Calculated properties

Within PBEsol, ZnHg4SSeTe3 (Cm) (on the lattice of CdHg4SSeTe3) is found to have a frequency of the lowest Γ-point optical mode (negative values denote imaginary frequencies) of 21.66 cm-1.
Within PBEsol, Ag2GaZr (I4/mmm) is found to have a frequency of the lowest Γ-point optical mode (negative values denote imaginary frequencies) of 115.5 cm-1.
CsI6Pb2Rb (Pmn2_1) was studied in r²SCAN, where its frequency of the lowest Γ-point optical mode (negative values denote imaginary frequencies) equals 16.62 cm-1.
Al4GaN5 (Imm2) was studied in PBEsol, where its frequency of the lowest Γ-point optical mode (negative values denote imaginary frequencies) equals 154.1 cm-1, its mean clamped-ion dielectric constant equals 4.861 and its directionally averaged long-wavelength refractive index equals 2.205.
Ru2Si (I4/mmm) (on the lattice of Pt2Si) was studied in rev-vdW-DF2, where its frequency of the lowest Γ-point optical mode (negative values denote imaginary frequencies) equals 133.6 cm-1.
NaSbSe2 (R-3m) was studied in HSE06, where its frequency of the lowest Γ-point optical mode (negative values denote imaginary frequencies) equals 32.14 cm-1.
AuNiPdSn2 (P3m1) (+1% biaxial strain in the (10-10) plane, other dimensions held) was studied in r²SCAN, where its frequency of the lowest Γ-point optical mode (negative values denote imaginary frequencies) equals 50.80 cm-1.
Al2B3N5 (I-4m2) was studied in r²SCAN, where its frequency of the lowest Γ-point optical mode (negative values denote imaginary frequencies) equals 223.7 cm-1, its mean clamped-ion dielectric constant equals 4.510, its directionally averaged long-wavelength refractive index equals 2.124 and its extraordinary minus ordinary refractive index equals -0.017.
Within PET-OMat-S (machine-learned potential), CdGeRu3Si (I4/mmm) (on the lattice of Ru3ZnSiGe) is found to have a frequency of the lowest Γ-point optical mode (negative values denote imaginary frequencies) of 19.71 cm-1.
HfNV2 (P4/nmm) was studied in SevenNet-l3i5 (machine-learned potential), where its frequency of the lowest Γ-point optical mode (negative values denote imaginary frequencies) equals 82.25 cm-1.
LaAuCu2 (R3m) was studied in HSE06, where its frequency of the lowest Γ-point optical mode (negative values denote imaginary frequencies) equals 69.71 cm-1.
Within SevenNet-l3i5 (machine-learned potential), Co2InTi (Fm-3m) is found to have a frequency of the lowest Γ-point optical mode (negative values denote imaginary frequencies) of 89.96 cm-1.
Within r2SCAN+D3(BJ), AsTe2 (C2/m) is found to have a frequency of the lowest Γ-point optical mode (negative values denote imaginary frequencies) of -63.35 cm-1.
Within r²SCAN, Ag2ZnSiS2Se2 (C2) is found to have a frequency of the lowest Γ-point optical mode (negative values denote imaginary frequencies) of 43.50 cm-1.
Within r2SCAN+rVV10, SeTe7W4 (Cm) (-0.8% uniaxial strain along [001]) is found to have a frequency of the lowest Γ-point optical mode (negative values denote imaginary frequencies) of 21.26 cm-1.
Within HISS+SOC, Cl6PbTl2 (P-3m1) is found to have a frequency of the lowest Γ-point optical mode (negative values denote imaginary frequencies) of -28.73 cm-1.
Within r2SCAN+rVV10, CoSbS4 (C2/m) is found to have a frequency of the lowest Γ-point optical mode (negative values denote imaginary frequencies) of 128.3 cm-1.
Cu2In4Ni (R-3m) (+1% biaxial strain in the (0001) plane) was studied in PET-MAD-S 1.6 (machine-learned potential), where its frequency of the lowest Γ-point optical mode (negative values denote imaginary frequencies) equals 69.80 cm-1.
Al7Ba2Si (P-4m2) was studied in PET-OMat-S (machine-learned potential), where its frequency of the lowest Γ-point optical mode (negative values denote imaginary frequencies) equals 52.19 cm-1.
Within r²SCAN, cristobalite-type GeO2 (P4_12_12) (+2% biaxial strain in the (110) plane) is found to have a frequency of the lowest Γ-point optical mode (negative values denote imaginary frequencies) of 69.69 cm-1, a mean clamped-ion dielectric constant of 2.734 and a directionally averaged long-wavelength refractive index of 1.653. Measurements on unstrained GeO2 (P42/mnm) find an electronic permittivity of 4.1 (in the basal plane). Measurements on unstrained GeO2 (quartz, P3121) find a refractive index of 1.735.
MgO3Zn2 (Pmn2_1) was studied in r²SCAN, where its frequency of the lowest Γ-point optical mode (negative values denote imaginary frequencies) equals 69.11 cm-1, its mean κ_lat (T = 300 K) equals 27.17 W/(m K) and its direction-averaged lattice contribution to the thermal conductivity at 300 K with every element isotopically pure equals 29.01 W/(m K).
Cu4GeS8SiZn2 (Pm) was studied in HSE06, where its frequency of the lowest Γ-point optical mode (negative values denote imaginary frequencies) equals 63.64 cm-1.
Cu3Ni3Sn2 (Fmmm) was studied in PET-OMat-S (machine-learned potential), where its frequency of the lowest Γ-point optical mode (negative values denote imaginary frequencies) equals 59.10 cm-1.
Within r²SCAN, AgF2H (P6_3/mmc) (+4.5% shear strain between [1-100] and [0001]) is found to have a frequency of the lowest Γ-point optical mode (negative values denote imaginary frequencies) of 17.87 cm-1, a mean clamped-ion dielectric constant of 2.300 and a directionally averaged long-wavelength refractive index of 1.517.